Simulation summary

Q: What does PBEsol+D3(BJ) give for N<sub>2</sub>IBrCl<sub>2</sub> [P-1] (remark: doubtful)?
A: The harmonic mean of the directional hole effective masses is 1.375 m₀.

Q: What does PET-OMat-S (machine-learned potential) give for Sc3RuPt2 [P4/mmm]?
A: The c<sub>44</sub> is 56.05 GPa, the ν<sub>H</sub> is 0.321, the longitudinal sound velocity v<sub>l</sub> (polycrystalline) is 4.614 km/s, the polycrystalline transverse sound velocity is 2.371 km/s and the Debye temperature from elastic wave velocities is 304.8 K.

Q: What does PBEsol+DMFT give for BaSrNb2O6 [Fm-3m] (at 7.5 GPa)?
A: The largest lasting magnetic moment of any d shell in the paramagnetic regime is 0.167 μB, the max. instantaneous d moment is 1.486 μB and the QP mass enhancement is 1.203.

Q: What does DFT-PBEsol give for Ta<sub>2</sub>O<sub>5</sub> [Cmmm] ((010) plane strained biaxially by +2.4%)?
A: The lowest zone-center optical phonon frequency (negative if imaginary) is -234.3 cm^-1, the mean high-frequency relative permittivity is 5.602 and the directionally averaged long-wavelength refractive index is 2.367.
When unstrained Ta2O5 (phase not stated) is measured, the electronic permittivity is 4.84 (from refractive index squared) and the refractive index is 2.28 (at 400 nm).

Q: What does DFT-r2SCAN give for Y<sub>5</sub>Si<sub>2</sub>O<sub>12</sub> [C2/m]?
A: The average nearest-neighbor distance at the 6-coordinate Si site is 1.812 angstrom.

Task: estimate the PET-OMat-S (machine-learned potential) result for CrNb<sub>3</sub>C<sub>4</sub> [Pm-3m] (+2% (001) biaxial strain, out-of-plane dimension fixed) (remark: without LO-TO splitting).
Answer: highest optical phonon frequency at Γ 549 cm^-1

Task: estimate the DFT-PBEsol result for Li<sub>2</sub>KP [R3m].
Answer: formation enthalpy -0.53 eV per atom

Q: What does DFT (LDA) give for Y<sub>4</sub>AsP<sub>2</sub>Te [Cmmm]?
A: The DOS near E<sub>F</sub> (about ±0.2 eV) is 0.227 states/eV per atom.

Q: What does vdW-DF-cx give for half-Heusler PtMgSb ((110) plane strained biaxially by +1%)?
A: The theoretical electronic band gap is 0.00 eV.

Task: estimate the revM06 result for Sn<sub>2</sub>SiGe<sub>5</sub> [Cm] (+3% (001) biaxial strain, out-of-plane dimension fixed).
Answer: theoretical minimum direct band gap 1.036 eV

Task: estimate the r2SCAN-L result for rhombohedral FeLaO<sub>3</sub> [R-3c] (-3% strain along the [0001] axis, no transverse cell relaxation).
Answer: DOS near E<sub>F</sub> (about ±0.2 eV) 0.494 states/eV per atom, degree of spin polarisation around E<sub>F</sub> -46.06 % and largest atomic spin magnetic moment 3.310 μB
Experimentally, unstrained FeLaO3 (Pnma) has an ordered moment of 4.6 μB (for Fe).

Q: What does mBEEF give for CsRbThPbS4 [P2/m]?
A: The formation enthalpy is -1.56 eV per atom.

Task: estimate the PET-OMAD-S (machine-learned potential) result for SiGe [P3m1].
Answer: lowest zone-center optical phonon frequency (negative if imaginary) 54.46 cm^-1

Task: estimate the r2SCAN+rVV10 result for Sc4SeTe5 [R-3m].
Answer: volume per atom 28.7 Å³ per atom

Q: What does DFT-PBEsol give for Li<sub>2</sub>CaSrP<sub>2</sub> [P-3m1]?
A: The static k value is 27.3.

Q: What does DFT-r2SCAN give for BiGa<sub>2</sub>SbS<sub>8</sub> [Cmmm]?
A: The lowest zone-center optical phonon frequency (negative if imaginary) is -90.92 cm^-1.

Q: What does PBEsol+D3(BJ) give for InAl3As4 [Pmm2]?
A: The volume per atom is 23.7 Å³ per atom.

Q: What does DFT-PBEsol give for HfTi3CN3 [Pm-3m]?
A: The volume per atom is 10.0 Å³ per atom.

Q: What does GAM give for HgCd<sub>2</sub>ZnSe<sub>4</sub> [Cm]?
A: The shear modulus (VRH average) is 15.33 GPa, the polycrystalline Young's modulus (Hill) is 40.55 GPa, the frequency of the highest optical mode at Γ in the computed cell is 168.1 cm^-1, the ν<sub>H</sub> is 0.322, the longitudinal sound velocity v<sub>l</sub> (polycrystalline) is 3.241 km/s and the polycrystalline transverse sound velocity is 1.661 km/s.

Q: What does DFT-r2SCAN give for Ta<sub>2</sub>MgO<sub>6</sub> [P4<sub>2</sub>/mnm] (uniaxial strain ε = +1.6% along [110])?
A: The lowest zone-center optical phonon frequency (negative if imaginary) is -30.10 cm^-1.

Task: estimate the DFT-PBEsol result for defect chalcopyrite CdAl2Se4 [I-4].
Answer: volume per atom 25.2 Å³ per atom
In the lab, it shows a volume of 25.20 Å³/atom (diffraction).

Q: What does DFT-HSE06 give for RbNa2SbO4 [I-42m] (+1% biaxial strain in the (001) plane)?
A: The theoretical minimum direct band gap is 4.446 eV.

Q: What does optB86b-vdW give for Ba<sub>4</sub>H<sub>4</sub>At<sub>3</sub>Br [I4mm]?
A: The conduction-band effective mass is 0.51 m₀.

Q: What does PET-OMat-S (machine-learned potential) give for PbCdRhIr [F-43m]?
A: The formation enthalpy is 0.17 eV per atom.

Task: estimate the DFT-r2SCAN result for IrHf<sub>3</sub>Zr<sub>2</sub> [R-3m].
Answer: volume per atom 21.3 Å³ per atom

Task: estimate the EAM (force field) result for Heusler AlCu<sub>2</sub>Ti (+1.6% (001) biaxial strain, out-of-plane dimension fixed) (remark: without LO-TO splitting).
Answer: highest optical phonon frequency at Γ 233 cm^-1

Q: What does DFT-r2SCAN give for SnSiC [Cm] (remark: without LO-TO splitting)?
A: The highest optical phonon frequency at Γ is 954 cm^-1.

Task: estimate the MACE-MPA-0 (machine-learned potential) result for Mg<sub>3</sub>Hg<sub>2</sub>S<sub>3</sub>Te<sub>2</sub> [R3m] (remark: without LO-TO splitting).
Answer: highest optical phonon frequency at Γ 314 cm^-1

Task: estimate the DFT-HSE06 result for AgWNbTi [Pmmm] (in the TiNbWRu lattice).
Answer: theoretical electronic band gap 0.00 eV

Task: estimate the r2SCAN+rVV10 result for Sn<sub>6</sub>Cu<sub>3</sub>NiCo<sub>2</sub> [R-3].
Answer: DOS near E<sub>F</sub> (about ±0.4 eV) 0.520 states/eV per atom and mixing energy relative to NiCuSn<sub>2</sub> and CoCuSn<sub>2</sub> in the P-3m1 structure -0.630 meV per atom

Q: What does DFT (LDA) give for ScLiSSe [R3m]?
A: The theoretical minimum direct band gap is 1.923 eV.

Task: estimate the DFT-HSE06 result for Ba3CaSe4 [Pm-3m].
Answer: theoretical electronic band gap 2.89 eV